Simulation summary

When Cd2TlPN4 in Pmn21, no. 31 is calculated with DFT (PBEsol) (remark: without LO-TO splitting), the highest phonon wavenumber at q = 0 (without LO–TO splitting) is 865 cm⁻¹.

We ran SevenNet-0 (machine-learned potential) on Ge2BiSbSe5 in Cm, no. 8 (uniaxial strain ε = -1% along [100]) (remark: without LO-TO splitting) and found that its highest phonon wavenumber at q = 0 (without LO–TO splitting) is 173 cm⁻¹.

When hafnium sulfide (HfS2) in P63mc, no. 186 is calculated with optB88-vdW (remark: without LO-TO splitting), the highest phonon wavenumber at q = 0 (without LO–TO splitting) is 329 cm⁻¹. Experimentally, HfS2 (1T, P-3m1) has a highest zone-centre phonon of 337.4 cm⁻¹ (single crystal, 300 K, Raman scattering).

When lutetium manganese nickel silicide (Lu2Mn3NiSi4) in C222, no. 21 is calculated with MACE-MPA-0 (machine-learned potential) (remark: without LO-TO splitting), the highest phonon wavenumber at q = 0 (without LO–TO splitting) is 363 cm⁻¹.